Computed values

Task: estimate the r2SCAN result for FePd₂Au (space group P4/mmm).
Answer: gain of a spin spiral over the lowest collinear order 0.0 meV per magnetic atom, twist of the spin spiral 0 ° per nm, angle from collinear of the spiral's nearest spins that turn 0.00 ° and share of a twist's cost that competing couplings take away 50 %

Task: estimate the r2SCAN result for ZnO (space group Cmmm).
Answer: density 6.37 g/cm³, energy above competing phases 150 meV/atom and cohesive energy 3.64 eV/atom
Experiment gives ZnO (P63mc) a cohesive energy of 3.8 eV per atom (heat of atomization, solid oxide). Experiment gives ZnO (hexagonal, P63mc) a density of 5606 kg/m³ (293 K).

Q: What does r²SCAN+U give for KTi2F7 (space group I4/mmm)?
A: The density is 3.49 g/cm³ and the energy above competing phases is 54 meV/atom.

Task: estimate the r2SCAN result for BaY2Te4 (space group Pnma).
Answer: energy of formation -1.9 eV/atom

Q: What does r2SCAN give for VMo₂MnB₈ (space group R3m)?
A: The shear modulus is 216 GPa and the Young's modulus is 513 GPa.

Q: What does r2SCAN give for ZrNbSe (space group P4/nmm)?
A: The energy of formation is -0.9 eV/atom.

Task: estimate the r²SCAN+rVV10 result for Zn₃InBi₃ (space group P3).
Answer: energy of formation 0.0 eV/atom

Q: What does r2SCAN give for Ir4Ge3 (space group I-43d)?
A: The volume is 17 Å³/atom.

Q: What does r²SCAN+rVV10 give for Sc₂TiSnO₆ (space group P3̄c1)?
A: The net moment is 0.0 μB/atom.

Q: What does r2SCAN give for the Mg₂FeH₆(331) surface (space group Fm3̄m) (non-spin-polarized)?
A: The surface energy is 0.9 J/m2.

Task: estimate the r2SCAN result for TcMn₂C (space group P6₃/mmc).
Answer: largest atomic moment 2.25 μB, magnetisation 0.00 T, size of the spin polarisation at Fermi level 0.00 % and lead of parallel spins over the best other order -12.3 meV per magnetic atom

Task: estimate the r²SCAN+rVV10 result for Zr₆CO₈Se₂ (space group P3̄m1).
Answer: net moment 0.0 μB/atom

Task: estimate the r2SCAN result for the gamma-CuBr(110) surface (space group F4̄3m).
Answer: ionization energy 5.2 eV

Task: estimate the r2SCAN result for the (100) surface of ScZnIn (space group F-43m).
Answer: work function 3.9 eV

Task: estimate the r2SCAN result for Fe₃GaO₆ (space group Pna2₁).
Answer: bulk modulus 188 GPa

Q: What does r²SCAN+rVV10 give for YBiIrSe₅ (space group C2/m)?
A: The volume is 24 Å³/atom.

Task: estimate the r2SCAN result for NaGaH4 (space group Cmcm).
Answer: volume 13 Å³/atom
Experimentally, NaGaH4 (Cmcm) has a volume of 13.32 Å³/atom (diffraction).

Task: estimate the r2SCAN result for SrCuZnF₇ (space group C2/c).
Answer: density 4.81 g/cm³ and cohesive energy 4.03 eV/atom

Task: estimate the r2SCAN result for TiTaN2 (space group R-3m).
Answer: bulk modulus 318 GPa

Task: estimate the r2SCAN result for Co₂Ni₆Cu₂H₅ (space group R3̄m).
Answer: volume 8 Å³/atom

Q: What does r²SCAN+U give for YVO3 (space group Pnma)?
A: The bulk modulus is 198 GPa.

Task: estimate the r²SCAN+rVV10 result for Sn₂SbO₆ (space group C2/c).
Answer: net moment 0.0 μB/atom

Task: estimate the r²SCAN+U+rVV10 result for SnVF4 (space group Pc).
Answer: density 4.71 g/cm³, energy above competing phases 37 meV/atom and states at Fermi level 0.09 per eV per atom

Q: What does DD-r²SCANH with spin-orbit coupling give for BaBiS2F (space group Pmn21)?
A: The excess of the least direct gap over the band gap by DD-r2SCANH is 0.01 eV.